How well do first-principles methods describe C13H10N4O5 (C2)?

### Volume
| source | value | notes |
|---|---|---|
| measured | 9.89 Å³/atom | 120 K, diffraction |
| MACE-MPA-0+D3(BJ) (machine-learned potential) | 10.2 Å³/atom | calculated |
| rVV10 | 9.603 Å³/atom | calculated |
| HSE06+D3 | 9.83 Å³/atom | calculated |
| r²SCAN+D3(BJ)-ATM | 9.615 Å³/atom | calculated |
| SevenNet-l3i5+D3(BJ) (machine-learned potential) | 9.584 Å³/atom | calculated |
| r²SCAN+D4 | 9.579 Å³/atom | calculated |
| PET-MAD-S 1.6+D3(BJ) (machine-learned potential) | 9.635 Å³/atom | calculated |
| r²SCAN+D3(BJ) | 9.517 Å³/atom | calculated |